GGA-PBEsol run on ordered Rb0.5Na0.5TaO3 [Pmm2, no. 25] (remark: without LO-TO splitting) finished: highest zone-center phonon frequency = 884 cm⁻¹
r2SCAN meta-GGA run on Bi2Si3O6(BO3)2 [I213] (remark: without LO-TO splitting) finished: highest zone-center phonon frequency = 1376 cm⁻¹
HSE06 hybrid DFT run on W3TiCs2O12 [R-3m, no. 166] (remark: without LO-TO splitting) finished: highest zone-center phonon frequency = 968 cm⁻¹
r²SCAN+rVV10 run on GaHgBSe4 [I-4, no. 82] (remark: without LO-TO splitting) finished: highest zone-center phonon frequency = 575 cm⁻¹
r2SCAN meta-GGA run on PaBiO4 [I4_1/amd, no. 141] (remark: without LO-TO splitting) finished: highest zone-center phonon frequency = 633 cm⁻¹
r²SCAN+rVV10 run on ZnLi2Cl4 [Pmn2_1, no. 31] (remark: without LO-TO splitting) finished: highest zone-center phonon frequency = 400 cm⁻¹ [measured: ZnLi2Cl4 (Fd-3m): highest zone-centre phonon = 291 cm⁻¹ (powder, FT-Raman spectroscopy)]
r²SCAN+rVV10 run on AcCaLiN2 [P3m1, no. 156] (remark: without LO-TO splitting) finished: highest zone-center phonon frequency = 499 cm⁻¹
r2SCAN meta-GGA run on Ag3CoC6N6 [P-31m, no. 162] (remark: without LO-TO splitting) finished: highest zone-center phonon frequency = 2266 cm⁻¹ [measured: highest zone-centre phonon = 2205 cm⁻¹ (80 K, Raman spectroscopy)]
r2SCAN meta-GGA run on AlSrSiH [P3m1, no. 156] (remark: without LO-TO splitting) finished: highest zone-center phonon frequency = 1287 cm⁻¹
r2SCAN meta-GGA run on HfAgTlTe3 [P2_1/m, no. 11] (remark: without LO-TO splitting) finished: highest zone-center phonon frequency = 167 cm⁻¹
r2SCAN meta-GGA run on K3Bi2P3O12 [C2/c, no. 15] (remark: without LO-TO splitting) finished: highest zone-center phonon frequency = 1085 cm⁻¹
r²SCAN+rVV10 run on Be2K2TeS4 [Cccm, no. 66] (remark: without LO-TO splitting) finished: highest zone-center phonon frequency = 598 cm⁻¹